MgCd2Te3 in P3m1, no. 156, -1% biaxial strain in the (0001) plane; HSE06@PBE; calculated min. direct gap: 1.913 eV
high quartz (silicon dioxide); PW91; calculated min. direct gap: 5.797 eV [experiment: SiO2 (P42/mnm): optical gap 8.75 eV (single crystal, 290 K, optical absorption threshold)]
alpha-HScO2 in Pnma, no. 62; DFT (LDA); calculated min. direct gap: 4.566 eV
Pb2In2Se5 in P-3m1, no. 164; DFT-HSE06; calculated min. direct gap: 0.919 eV
barium titanium oxide in P63/mmc, no. 194; DFT-PBEsol; calculated min. direct gap: 1.603 eV [experiment: BaTiO3 (P4mm): smallest direct gap 3.05 eV (298 K, optical absorption)]
ordered ZnS0.4Se0.6 in I-4m2, no. 119; optB86b-vdW; calculated min. direct gap: 1.411 eV [experiment: ZnS0.4Se0.6 (alloy, F-43m): band gap 2.83 eV (film, optical transmittance)]
CuZn2GaS4 in I-42m, no. 121, -1% uniaxial strain along [001]; HSE06+D3(BJ); calculated min. direct gap: 2.671 eV
HfSn2O6 in P-3m1, no. 164; HSE06@PBE; calculated min. direct gap: 3.744 eV